Simulation summary

Ag4Zr2Se3S3 (Cm) by PBEsol0+SOC → calculated bandgap energy 1.8 eV
YTi2TaO8 (I-4m2) by DFT-HSE06 → calculated bandgap energy 4.3 eV
TiMo5 (Cmmm), on the lattice of VMo5 by DFT-PBEsol (remark: without LO-TO splitting) → highest-frequency Γ mode without LO–TO splitting 298 cm⁻¹
Rb2Zn2OSe2 (C2/m), +1% uniaxial strain along [100] by DFT-r2SCAN → calculated bandgap energy 2.4 eV
Mn (R-3m), -1% biaxial strain in the (0001) plane by DFT-HSE06 → volume per atom 10 A^3/atom; vs measured: unstrained Mn (I-43m): volume = 12.21 Å³/atom (298 K, diffraction)
MgAl2O4 spinel (Fd-3m) by DFT-r2SCAN → calculated smallest valence-to-conduction band gap at the same k-point 6.239 eV
Ta4WV (P4/mmm) by DFT-PBEsol → DOS near EF (about ±0.2 eV) 1.195 states/eV per atom, Hill shear modulus 64.96 GPa, aggregate Young's modulus Y (VRH) 177.4 GPa, elastic stiffness c11 329.6 GPa, elastic stiffness c12 160.4 GPa, elastic stiffness c13 169.5 GPa
zircon-type GdAsO4 by DFT-PBEsol → wavenumber of the lowest-lying optical phonon at the Brillouin zone centre (negative if imaginary) 82.54 cm⁻¹
Zr2InAl (P4/mmm) by DFT-PBEsol → DOS near EF (about ±0.2 eV) 0.725 states/eV per atom, average vF 4.016 10⁵ m/s, Hill shear modulus 55.73 GPa, aggregate Young's modulus Y (VRH) 142.5 GPa, elastic stiffness c11 175.9 GPa, elastic stiffness c12 72.43 GPa
Ba4Mg2BiAsSb2 (Pm) by DFT-PBEsol → unit cell dimension a 8.677 Å, unit cell dimension b 4.846 Å, c-axis lattice parameter 8.761 Å, ρ_calc 5.277 g/cm³, ⟨dNN⟩ 3.037 Å, interaxial angle β in the conventional cell 106.0 degrees
Hf2TiSnC4 (P3m1) by DFT-PBEsol → hole effective mass mh* harmonically averaged over directions 1.599 m_0, Hill shear modulus 47.79 GPa, aggregate Young's modulus Y (VRH) 129.7 GPa, elastic stiffness c11 235.2 GPa, elastic stiffness c12 143.8 GPa
Ti4IrZn (P4/mmm) by r2SCAN+SOC → DOS near EF (about ±0.2 eV) 0.577 states/eV per atom
GaNbO4 (F-43m) by DFT-r2SCAN (remark: without LO-TO splitting) → highest-frequency Γ mode without LO–TO splitting 1031 cm⁻¹
Ca2RuNiGe2 (P-4m2) by r2SCAN+rVV10 → DOS near EF (about ±0.2 eV) 0.563 states/eV per atom
Sr2CoAuC (P4/mmm) by DFT-HSE06 → DOS near EF (about ±0.2 eV) 0.367 states/eV per atom, Hill shear modulus 32.86 GPa, aggregate Young's modulus Y (VRH) 84.56 GPa, elastic stiffness c11 119.9 GPa, elastic stiffness c12 26.74 GPa, elastic stiffness c13 16.05 GPa
Sc2ZrPdPt2 (C2/c) by DFT-r2SCAN → DOS near EF (about ±0.4 eV) 0.487 states/eV per atom, ω_max(Γ) of the simulation cell 233.1 cm⁻¹
PF3 (Ama2), at 0.5 GPa by SCAN+rVV10 (remark: doubtful: the pseudopotential, basis or grid may have caused an error) → volume per atom 15 A^3/atom
SrZn2GaSi (I4mm), +2.4% uniaxial strain along [100] by MACE-MPA-0 (machine-learned potential) (remark: without LO-TO splitting) → highest-frequency Γ mode without LO–TO splitting 292 cm⁻¹
La3CuSnSe7 (P63), -4.5% uniaxial strain along [11-20], other dimensions held by PET-MAD-S 1.6+D3(BJ) (machine-learned potential) (remark: doubtful) → energy relative to the unstrained structure 14.59 meV/atom, uniaxial stress (+ tensile, − compressive) -4.208 GPa
ZrRuAg2 (I4/mmm) by MS2 → volume per atom 17 A^3/atom
GaAlN2 (Cm) by DFT-PBEsol → static dielectric constant 10
Y3LuB4 (Cm), +0.8% biaxial strain in the (001) plane by DFT-r2SCAN → DOS near EF (about ±0.2 eV) 0.583 states/eV per atom, energy relative to the unstrained structure 1.546 meV/atom, average in-plane normal stress (+ tensile, − compressive) 1.629 GPa
CdHg6Te7 (R3m) by BEEF-vdW → formation enthalpy -0.1 eV per atom
V3Mo2 (R-3m) by DFT-PBEsol → DOS near EF (about ±0.2 eV) 0.859 states/eV per atom
Lu2WO6 (I-42m) by DFT-PBEsol → K0 143 GPa
Hf3NbCN3 (Pm-3m) by DFT-HSE06 → volume per atom 12 A^3/atom
SeO3 (R-3c) by DFT-PBEsol → ω_max(Γ) of the simulation cell 670.8 cm⁻¹
Au5InGe (P4/mmm) by DFT-r2SCAN → DOS near EF (about ±0.2 eV) 0.323 states/eV per atom
GaAl3N3P (Amm2), at 15 GPa by DFT-PBEsol → volume per atom 12 A^3/atom
TiW3CN3 (Pmm2) by DFT (LDA) → DOS near EF (about ±0.2 eV) 0.267 states/eV per atom
Zn3Be3Se5Te (P3m1) by r2SCAN0 → calculated smallest valence-to-conduction band gap at the same k-point 3.677 eV
WV4C5 (P-6m2), on the lattice of WMo4C5 by DFT-r2SCAN → magnetization M 0.3 μ_B/atom